According to HSE06 hybrid DFT, mercury selenide in P3221 has a cell volume per atom of 29.3 Å^3/atom. In experiments on HgSe (F-43m), the volume is 28.15 Å³/atom (diffraction).
At the SCAN level, PdGeTe3 in C2/m (remark: doubtful: it includes the strain energy of another functional's geometry) shows a formation energy per atom of -0.17 eV per atom.
According to PET-OMat-S (machine-learned potential), SnInAu6 in Cmmm ([100], [010] shear strain component = +0.75%) has a ΔE vs. the undeformed cell of 0.046 meV per atom and a τ_shear of 0.107 GPa.
According to r2SCAN meta-GGA, LuLaMgO4 in Aem2 (6 GPa) has a distance from Mg to its farthest first-shell neighbor of 2.048 Å and a volumetric strain of -3.909 %.
According to BEEF-vdW, C4H10Cl2N6O4Zn in P21/c has a cell volume per atom of 11.1 Å^3/atom. Experiment gives C4H10Cl2N6O4Zn (P21/c) a volume of 10.23 Å³/atom (diffraction).
According to r2SCAN meta-GGA, MgNa2Cl2Br2 in Cmmm has a ΘD (elastic) of 241.0 K.
At the HSE06 hybrid DFT level, Ni2PbBr6 in P-31m shows a calculated band gap of 2.70 eV.
According to r²SCAN+D3(BJ), NbVI6 in P-31m (+1.5% uniaxial strain along [11-20], other dimensions held) has a largest atomic spin magnetic moment of 2.468 μB, a ΔE vs. the undeformed cell of 0.428 meV per atom and a uniaxial normal stress (compression negative) of 0.333 GPa.
According to DFT (PBEsol), CsTaAs2O8 in C2/m (+1% biaxial strain in the (010) plane) has a ΔE vs. the undeformed cell of 0.139 meV per atom and a mean in-plane stress σ∥ (positive = tensile) of 0.388 GPa.
According to DFT (PBEsol), Bi2SbAsS6Se2 in P1 has a formation energy per atom of -0.07 eV per atom.
According to r2SCAN meta-GGA, CoIn2 in Fddd (at 7.5 GPa) has a mean density of states in a window of roughly ±0.4 eV centred on EF of 0.819 states/eV per atom.
According to DFT-LDA, vanadium ditelluride in P63mc (1 GPa) (remark: doubtful) has a largest atomic spin magnetic moment of 0.000 μB.
According to r2SCAN meta-GGA, TiHf2TaSi4 in Pmmm (-0.75% uniaxial strain along [100]) has a distance from Hf to its farthest first-shell neighbor of 3.047 Å and a strain averaged over the two transverse directions of 0.223 %.
At the r2SCAN meta-GGA level, Cr3K2CsTe6 in C2/m ((100)-layered antiferromagnetic order) shows a density ρ of 5.071 g/cc and a nearest-neighbor distance averaged over all atoms of 2.975 Å.
According to DFT (PBEsol), SrCu2GeS4 in P3221 (remark: doubtful: two programs disagree under PBEsol) has an extinction coefficient at 589 nm of 0.835.
According to DFT (PBEsol), BaZrP2 in R-3m has a cell volume per atom of 23.8 Å^3/atom.